Cd2Pb4TeSSe4 (C2, No. 5), +1.6% biaxial strain in the (100) plane by M06-SX -> theoretical energy gap 1.06 eV
Ru2NiSn3 (Cmmm) by DFT-r2SCAN -> theoretical energy gap 0.00 eV
NbHfS4 (P-3m1, No. 164) by rVV10 -> theoretical energy gap 0.00 eV
Al5Sb3Te3 (Pmm2, No. 25), +0.5% biaxial strain in the (001) plane by DD-RSH-CAM -> theoretical energy gap 1.44 eV
Ni4Pd2Pt (R3m, No. 160), spins alternating (11-20) planes by DFT-PBEsol -> theoretical energy gap 0.00 eV
Zn2Cd3Se2Te3 (Imm2, No. 44) by DFT-HSE06 -> theoretical energy gap 1.49 eV
C10H7Cl2NO3S (P-1) by DD-RSH-CAM -> theoretical energy gap 5.55 eV
Pb2SeBr2 (R-3m, No. 166), -3.6% uniaxial strain along [1-100], other dimensions held by DFT-HSE06 -> theoretical energy gap 1.96 eV
Sn3NiMn2 (Cmmm, No. 65) by DFT-PBEsol -> theoretical energy gap 0.00 eV
ZnNiPtTi (I-4m2, No. 119) by BEEF-vdW -> theoretical energy gap 0.00 eV
Ba3P2O2Se6 (P-3m1, No. 164) by DFT-HSE06 -> theoretical energy gap 1.99 eV
CdPbSTe (R3m, No. 160), +3% biaxial strain in the (0001) plane, other dimensions held by DFT-HSE06 -> theoretical energy gap 0.75 eV
iron palladium (FePd) (Pm-3m, No. 221) by WC (remark: not the ground state) -> theoretical energy gap 0.00 eV
SnNiAu2 (R3m, No. 160), +3.6% shear strain between [1-100] and [0001] by HISS -> theoretical energy gap 0.00 eV
MoAgP2S6 (P2/c, No. 13) by r2SCAN+rVV10 (remark: doubtful: a missing or small moment may come from starting with too little spin, or none) -> theoretical energy gap 0.00 eV
TiMoCSi (R3m, No. 160), at 3 GPa by vdW-DF-cx -> theoretical energy gap 0.00 eV
Ga5Mn2 (P4/mbm, No. 127), -3% biaxial strain in the (001) plane by DFT-HSE06 -> theoretical energy gap 0.00 eV
TiSeTe (P21/m, No. 11) by HSE03 -> theoretical energy gap 0.00 eV
SnHf2GeO8 (Cmmm, No. 65), on the lattice of Hf2TiGeO8 by DFT-HSE06 -> theoretical energy gap 4.01 eV
Cs3SO4H (P-43m, No. 215), -1% uniaxial strain along [111] by DFT-r2SCAN -> theoretical energy gap 3.08 eV
Cu2SiSe3 (Cmc21, No. 36) by revPBE0 -> theoretical energy gap 2.42 eV
Kr (R-3m), at 8 GPa by MS0 -> theoretical energy gap 9.14 eV; vs measured: Kr (solid, Fm-3m) at ambient pressure: band gap = 11.7 eV
VHf6Sb2 (P-62m, No. 189), +3.6% shear strain between [1-100] and [0001] by PBEsol+DMFT -> theoretical energy gap 0.00 eV
YbNaO2 (R-3m, No. 166) by mBJ (remark: 4f levels left out) -> theoretical energy gap 6.98 eV; vs measured: band gap = 4.5 eV (optical absorption)
yttrium platinum borocarbide (YPt2B2C) (I4/mmm, No. 139) by mBEEF -> theoretical energy gap 0.00 eV; vs measured: band gap = 0 eV (LuNi2B2C type, a metal, no gap)
In2LiTe3I (Cm, No. 8) by DFT-HSE06 -> theoretical energy gap 1.99 eV
MgZn3SeTe3 (P3m1) by DFT-PBEsol -> theoretical energy gap 0.66 eV
LaMg6Ca (P-6m2, No. 187) by HISS -> theoretical energy gap 0.00 eV
SnBa (P63/mmc, No. 194) by DFT-HSE06 -> theoretical energy gap 0.00 eV
BiFeCu (P4/nmm, No. 129), -0.8% uniaxial strain along [001] by DFT (LDA) -> theoretical energy gap 0.00 eV
ordered Al0.75Ga0.25 (Pm-3m, No. 221) by DFT (LDA) -> theoretical energy gap 0.00 eV
alpha-rhombohedral elemental boron, +1.6% uniaxial strain along [11-20] by DFT-HSE06 -> theoretical energy gap 2.14 eV; vs measured: unstrained B (phase not stated): band gap = 1.55 eV (298 K)